First-principles data

| Formula | Space group | System | experimental value | Method | Remark | Result |
|---|---|---|---|---|---|---|
| monoclinic ScYN₂ | C2, #5 | - | - | DFT (PBE) | - | E_f -1.74 eV per atom |
| RuNiAl₂ | - | (110)-oriented film, about 10 Å thick, with Cu for the outermost Al | - | DFT (PBE) | - | density of electronic states g(E) within roughly 0.2 eV on either side of the Fermi level 0.786 states/eV per atom; highest spin magnetic moment among all atomic sites 0.000 μ_B |
| orthorhombic GaAl₂N₃(100) surface | Cmc2₁, #36 | 9.4 Å film | - | RPBE | - | electron affinity χ 2.89 eV |
| rhombohedral GaS | R3̄m, #166 | ultrathin sheet, 3 layers | - | vdW-DF-C09 | - | electron affinity χ 3.77 eV |
| α-cristobalite SiO₂ | P4₃2₁2, #96 | neutral missing Si atom (v_Si), 24-atom cell, Si-rich | - | SevenNet-l3i5 (machine-learned potential) | - | ΔEf 15.84 eV |
| rocksalt CaSe | - | - | - | SevenNet-l3i5 (machine-learned potential) | - | average volume per atom 26.6 A^3/atom |
| orthorhombic MoGe₂ | - | Sb replacing Ge (Sb_Ge) (10-fold site), 6.25% Sb | - | DFT (PBEsol) | - | density of electronic states g(E) within roughly 0.4 eV on either side of the Fermi level 0.161 states/eV per atom |
| monoclinic NiPS₃ | C2/m, #12 | ultrathin sheet, 1 layer | - | r2SCAN+rVV10 | not the ground state; doubtful: it includes the strain energy of another functional's geometry | E_f -0.43 eV per atom |
| HfSSe | - | neutral missing Hf atom (v_Hf) in a sheet, 36-atom cell | - | DFT (PBEsol) | - | electron affinity χ 6.09 eV |
| TiCoSb | R3m | Fe substituting for Co, under -2% of biaxial strain in the (111) plane (on the ordered crystal's own axes), 25% Fe | - | DFT (PBEsol) | doubtful: the moment doesn't fit the electron count, so bands are partly filled on this k-mesh | total spin magnetic moment of the cell 0.574 μ_B; highest spin magnetic moment among all atomic sites 0.474 μ_B |
| Cd2AlGa3Se8 | C2 | - | - | DFT-LDA | doubtful: it includes the strain energy of another functional's geometry | E_f -0.63 eV per atom |
| trigonal Ga₃YN₄ | P3m1, #156 | In replacing Ga (In_Ga) (site 1 of 3), 1 in 12 | - | HSE06@PBE | - | calculated widest band gap in the vicinity of the Fermi level 2.560 eV; calculated energy separation between the highest filled and lowest empty states 2.560 eV |
| hexagonal Pb₆SiO₈ | P6₃mc, #186 | neutral Li interstitial (Liᵢ), 30-atom cell, from the pure elements | - | rVV10 | doubtful: it includes the strain energy of another functional's geometry | ΔEf -1.67 eV |
| rhombohedral Ni₆Al₇In₂ | R3, #146 | - | - | DFT (PBEsol) | doubtful: it includes the strain energy of another functional's geometry | alloy formation enthalpy from the P3̄m1 parent compounds Ni₂In₃ and Ni₂Al₃ 19.36 meV atom⁻¹ |
| orthorhombic InAuSn₈ | C222, #21 | - | - | DFT-LDA | doubtful: the cell and its end members may not have kept one structure | alloy formation enthalpy from the Ccce parent compounds AuSn₄ and InSn₄ -2.219 meV atom⁻¹ |
| w-BN(112̄0) surface | P6₃mc, #186 | 5.1 Å film | bulk BN (h-BN, P63/mmc): band gap 5.9 eV (approximate) | DFT (PBEsol) | - | calculated electronic band gap 3.85 eV |
| cubic PtMg₂ | Fm3̄m, #225 | Cd replacing Mg (Cd_Mg), 1 in 16 | - | DFT (PBE) | - | unit-cell parameter a 6.291 Å; avg. dopant–NN distance (4 neighbors) 2.769 Å; volume change per atom 0.620 % |
| trigonal TaNbC(112̄0) surface | P3m1, #156 | 7.8 Å film | - | r2SCAN meta-GGA | - | work function Φ 3.46 eV |
| rhombohedral CdSnSb₂ | R3m, #160 | Al replacing Sn (Al_Sn), 1 in 7 | - | PET-OMAD-S (machine-learned potential) | - | substitutional energy -0.04 eV |
| fcc Au | - | - | volume 16.96 Å³/atom (diffraction) | SCAN | - | average volume per atom 17.1 A^3/atom |
| rhombohedral InAlPAs | R3m, #160 | neutral As self-interstitial (Asᵢ), 28-atom cell | - | rSCAN | - | total spin magnetic moment of the cell 1 μ_B; highest spin magnetic moment among all atomic sites 0.172 μ_B |
| W2MoS6 | - | sheet | - | HSE03 | - | electron affinity χ 4.03 eV |
| cubic AlSb | F4̄3m, #216 | - | - | SevenNet-0 (machine-learned potential) | - | Γ-point frequency of the computational cell's topmost phonon branch 304.4 cm⁻¹ |
| trigonal Nb₂C(101̄0) surface | P3̄m1, #164 | 10.9 Å film | - | DFT-LDA | - | work function Φ 3.53 eV |
| MnP-type PdSi | Pnma | - | volume 14.65 Å³/atom (diffraction) | DFT (PBEsol) | - | average volume per atom 14.5 A^3/atom |
| rhombohedral AuAg₃(112̄0) surface | R3̄m, #166 | 8.8 Å film | - | EAM (force field) | - | surface energy γ 1.10 J/m2 |
| Li2CoTiO4 | C2/m | Ni substituting for Li, 8.33% Ni | - | DFT (PBE) | - | calculated energy separation between the highest filled and lowest empty states 0.000 eV |
| ZnFe2O4 | I41/amd | - | ZnFe2O4 (Fd-3m): ordered moment 4 μB (for Fe, 4.2 K) | optB88-vdW | - | highest spin magnetic moment among all atomic sites 3.730 μ_B |
| hexagonal RuPt | P6̄m2, #187 | - | - | PET-OMat-S (machine-learned potential) | - | average volume per atom 14.7 A^3/atom |
| WMoSe4 | Pmma | sheet, 2 layers | - | PBE+D3(BJ) | - | electron affinity χ 3.89 eV |
| rhombohedral ZnSiN₂(112̄0) surface | R3m, #160 | 9.2 Å film | - | HSE06@PBE | - | calculated electronic band gap 2.57 eV |
| trigonal Al₂GaP₃ | P3m1, #156 | Sn replacing Al (Sn_Al) (site 2 of 2), 1 in 8 | - | DFT (PBEsol) | - | calculated energy separation between the highest filled and lowest empty states 0.000 eV |